formula & symmetry & experimental value & theory & volume [Å³ per atom] \\
\hline
monoclinic LiAl(SeO$_4$)$_2$ & C2 & - & r²SCAN & 15.9 \\
tetragonal Mn$_2$CoZn & P4/mmm & - & r²SCAN & 13.2 \\
MnScO3 & Cc & - & r²SCAN & 10.9 \\
NbMo2O6 & Pc & - & r²SCAN+U & 11.9 \\
Zr(CO3)2 & Pbcn & - & r²SCAN+rVV10 & 14.1 \\
monoclinic LBO & P2$_1$ & LiB3O5 (Pna21): volume = 9.02 Å³/atom (148 K, diffraction) & r²SCAN & 7.2 \\
triclinic ScMoSbO$_6$ & P-1 & - & r²SCAN & 12.9 \\
rhombohedral HgInSbTe & R3m & - & r²SCAN+rVV10 & 35.3 \\
alpha-quartz germanium(IV) oxide & - & volume = 13.54 Å³/atom (298 K, diffraction) & r²SCAN+U+rVV10 & 13.2 \\
orthorhombic V$_3$Fe$_5$Zn$_2$ & Pmma & - & r²SCAN & 12.8 \\
trigonal ScIn$_3$O$_3$ & P-3 & - & r²SCAN & 16.6 \\
rhombohedral Ti$_4$Mn$_4$N & R-3m & - & GGA-PBEsol & 12.2 \\
orthorhombic Pb$_2$F$_3$ & Pmmn & - & r²SCAN+rVV10 & 18.6 \\
tetragonal K$_5$Ti$_3$F$_{14}$ & P4/mnc & - & r²SCAN+U & 15.8 \\
ZnB4Sb3 & P-1 & - & r²SCAN+rVV10 & 17.9 \\
Ru4B5 & P63/mmc & - & r²SCAN & 9.7 \\